| crystal | symmetry | system | method | remark | result | measured |
|---|---|---|---|---|---|---|
| Ni5Fe7 | Cmmm, #65 | interstitial O atom (O(i)) | r²SCAN | - | binding energy of one added O atom 1.22 eV; volume that one added O atom takes up 9.0 Å³; change of the cell's net moment with one O atom added 0.57 μB | - |
| Ga3In28BiO48 | P-1, #2 | no spin | r²SCAN | - | density 7.09 g/cm³; cohesive energy 4.51 eV/atom | - |
| Ga2Mg4Ca | Cmmm, #65 | - | r²SCAN | - | density 2.89 g/cm³; energy above competing phases 12 meV/atom; cohesive energy 2.33 eV/atom; states at Fermi level 0.36 per eV per atom | - |
| NiBe26Se27 | F-43m, #216 | - | r²SCAN | - | density 4.29 g/cm³; energy above competing phases 17 meV/atom; cohesive energy 4.08 eV/atom | - |
| Ti3HfN4 | Cmmm, #65 | - | PBEsol | - | density 7.95 g/cm³; energy above competing phases 31 meV/atom; states at Fermi level 0.41 per eV per atom | - |
| Pd5Se4 | P21/c, #14 | - | r²SCAN | - | density 8.32 g/cm³; energy above competing phases 31 meV/atom; cohesive energy 3.73 eV/atom; states at Fermi level 0.39 per eV per atom | - |
| BiAgCl4 | P2/c, #13 | (11-1) face | r²SCAN | - | surface energy 0.16 J/m2 | - |
| HfW2O8 | P213 | (210) surface | band alignment in G0W0 (on r2SCAN's bands) | a learned potential puts a cut that couldn't be used 0.23 J/m² lower | ionisation energy by G0W0 10.00 eV; electron affinity by G0W0 at the most stable face 3.67 eV | - |
| Al3Pa4 | P6/mmm, #191 | - | r²SCAN | - | magnetic moment 0.00 μB/atom | - |
| Be3ZnSe4 | I-42m, #121 | - | HSE06 | - | calculated band gap 3.54 eV | - |
| Sn2Ag3Te4 | C2/c, #15 | (010) face | the study of adsorption in HSE06 (starting from r2SCAN+rVV10's structures) | - | adsorption energy of H by HSE06 0.13 eV | - |
| AlS | R3m, #160 | - | GW (G0W0@r2SCAN) | - | calculated band gap 3.02 eV | - |
| Cd2P2Se6 | R-3, #148 | - | DD-r2SCANH with spin-orbit coupling | - | calculated band gap 2.45 eV | band gap 2.29 eV |
| GaRu4Mn2Ge | R-3m, #166 | - | r²SCAN | - | magnetic moment 0.00 μB/atom | - |
| BiScB2O6 | R-3, #148 | - | r²SCAN | - | magnetic moment 0.00 μB/atom | - |
| Ba3GeCl2 | Immm | - | r2SCAN+rVV10 | - | shear modulus 13 GPa; Young's modulus 33 GPa | - |
| SrCu2Se2 | Pnma | - | r²SCAN | - | density 6.08 g/cm³; energy above competing phases 35 meV/atom; cohesive energy 3.94 eV/atom | - |
| BiBa2 | I4/mmm, #139 | - | r²SCAN | - | shear modulus 15 GPa; Young's modulus 37 GPa | - |
| ZnCdSe2 | I-42d, #122 | (110) face | r²SCAN | - | surface energy 0.39 J/m2 | - |
| Pd2SbPo | P-6m2, #187 | (11-22) face | r2SCAN+rVV10 | perhaps lowered by a distortion | surface energy 0.77 J/m2 | - |
| Pb4Li15 | I-43d, #220 | (110) face | r²SCAN | - | surface energy 0.53 J/m2 | - |
| NiFe3Si | P213, #198 | (201) face | r²SCAN | - | surface energy 2.30 J/m2 | - |
| ZrSrO3 | Cmcm, #63 | (001) face | r2SCAN+rVV10 | - | surface energy 1.39 J/m2 | - |
| Hf4AuC2N | R-3m | neutral N vacancy | r²SCAN | - | change of the net moment by a vacancy 0.00 μB | - |
| TaPd6Cd | P4/mmm | - | r²SCAN | - | magnetic moment 0.00 μB/atom | - |
| AgAsO3 | P-1 | - | r2SCAN+rVV10 | - | density 5.47 g/cm³; energy above competing phases 74 meV/atom; cohesive energy 3.89 eV/atom | - |
| NbGe | Fm-3m | no spin | r²SCAN | - | density 7.63 g/cm³; cohesive energy 5.31 eV/atom; states at Fermi level 0.682 per eV per atom | - |
| WC-type VN | - | (11-22) face | r²SCAN | - | work function 3.28 eV | VN (Fm-3m): work function 3.56 eV |
| Al5CuZr2 | P4/mmm, #123 | - | r²SCAN | - | formation energy -0.51 eV/atom | - |
| MgPd2Ag | I4/mmm | (101) surface | r²SCAN | - | work function 4.40 eV | - |
| RhMn2Te6 | P-31m, #162 | - | r2SCAN+rVV10 | - | volume 25.7 Å³/atom | - |
| NiSc2Si3 | Fmmm, #69 | (113) face, no spin | r²SCAN | - | work function 4.18 eV | - |